Measurements on GeSe (orthorhombic) find a band gap of 1.2 eV (approximate value). Within GW (G0W0@PBE), rhombohedral GeSe is found to have a calculated VBM–CBM gap of 0.6 eV.
GeHf2O8Zr [I-42m] was studied in PBEsol, where its calculated VBM–CBM gap equals 4.3 eV.
the Ag-Sn compound AgSn4 [P-6m2] was studied in r2SCAN, where its calculated VBM–CBM gap equals 0.0 eV.
OsGe [P213] (-0.8% biaxial strain in the (111) plane) was studied in HSE06@PBE, where its calculated VBM–CBM gap equals 0.8 eV.
Within RPBE+SOC, a two-dimensional structure of tin titanium selenide (SnTiSe4) is found to have a calculated VBM–CBM gap of 0.0 eV.
Within HSE03, barium lead titanium oxide (BaPbTi2O6) [Amm2] (+1.5% biaxial strain in the (001) plane, other dimensions held) is found to have a calculated VBM–CBM gap of 3.4 eV.
Within PBE+D3, ordered Ge1.5Si1.5N4 [P-6] (+2% biaxial strain in the (0001) plane, other dimensions held) is found to have a calculated VBM–CBM gap of 2.5 eV.
Within LDA, ordered Ge0.5625Si0.4375 [Pm] is found to have a calculated VBM–CBM gap of 0.2 eV.
In the lab, SSeSn (alloy, P-3m1) shows a band gap of 1.59 eV (nanostructure, diffuse reflectance). SSeSn [P3m1] was studied in LDA, where its calculated VBM–CBM gap equals 0.3 eV.
When GaAs (F-43m) is measured, the band gap is 1.4 eV (300 K). wurtzite GaAs [P63mc] was studied in HSE06@PBE, where its calculated VBM–CBM gap equals 1.3 eV.
ordered In0.8Ga0.2As0.4Sb0.6 [R3m] was studied in LDA, where its calculated VBM–CBM gap equals 0.0 eV.
antifluorite Li2Te was studied in r2SCAN, where its calculated VBM–CBM gap equals 2.9 eV.
lead zirconium titanium oxide (Pb3Zr2TiO9) [Amm2] (at 6 GPa) was studied in PBE0, where its calculated VBM–CBM gap equals 4.7 eV.
Within TPSS, beta-O7Si2Y2 is found to have a calculated VBM–CBM gap of 5.2 eV.
Within PBE0@PBE, ClO4PY4 [P2/m] is found to have a calculated VBM–CBM gap of 2.9 eV.
In the lab, BaTiO3 (P4mm) shows a band gap of 3.25 eV. Within GW (G0W0@PBE), barium titanium oxide (BaTiO3) [Amm2] is found to have a calculated VBM–CBM gap of 4.0 eV.
A two-dimensional structure of lithium bismuth chloride (LiBiCl4) (+1.5% biaxial strain in its plane) was studied in HSE06@PBE, where its calculated VBM–CBM gap equals 3.8 eV.
Experiment gives TiNi (phase not stated) a band gap of 0 eV (metallic, no gap). Within SCAN, the Ti-Ni compound TiNi [P-6m2] is found to have a calculated VBM–CBM gap of 0.0 eV.
scandium indium gallium oxide (ScInGa2O6) [R3] (+2.4% biaxial strain in the (0001) plane, other dimensions held) was studied in HSE06, where its calculated VBM–CBM gap equals 3.7 eV.
Within r2SCAN, BiGeSb3Se7 [P3m1] is found to have a calculated VBM–CBM gap of 0.2 eV.
Within PBEsol, Cd3Zn2S3Se2 [Cm] (+1.5% uniaxial strain along [001]) is found to have a calculated VBM–CBM gap of 0.9 eV.
Within SCAN, the Mg-Ti-Sc compound MgTiSc2 [Pmm2] (at 8 GPa) is found to have a calculated VBM–CBM gap of 0.0 eV.
Within optB88-vdW, ordered ScTe0.5Se0.5 [P3m1] (-2.25% uniaxial strain along [1-100]) is found to have a calculated VBM–CBM gap of 0.0 eV.
InW3 [Fm-3m] was studied in PBEsol, where its calculated VBM–CBM gap equals 0.0 eV.
Cd3Mg4S4Se3 [R3m] (-1.2% biaxial strain in the (11-20) plane) was studied in LDA, where its calculated VBM–CBM gap equals 1.2 eV.
Ge2Si [Imm2] (at 8 GPa) was studied in HSE06, where its calculated VBM–CBM gap equals 1.0 eV.
Within HSE06, CdPbSeTe [R3m] (+3% uniaxial strain along [11-20]) is found to have a calculated VBM–CBM gap of 0.5 eV.
BaPbZr2O6 [Pmm2] was studied in PBE, where its calculated VBM–CBM gap equals 3.3 eV.
Within mBJ, GeSi7 [Cmm2] (at 4.5 GPa) is found to have a calculated VBM–CBM gap of 0.9 eV.
Within PBE, La4HfZr2O12 [R-3] is found to have a calculated VBM–CBM gap of 4.1 eV.
ordered GaP0.25As0.5Sb0.25 [Pm] (-0.5% biaxial strain in the (100) plane) was studied in LDA, where its calculated VBM–CBM gap equals 0.0 eV.
Experiment gives Pb0.5Sr0.5TiO3 (alloy) an optical gap of 3.55 eV (film). strontium lead titanium oxide (SrPbTi2O6) [Pmm2] was studied in revTPSS, where its calculated VBM–CBM gap equals 2.1 eV.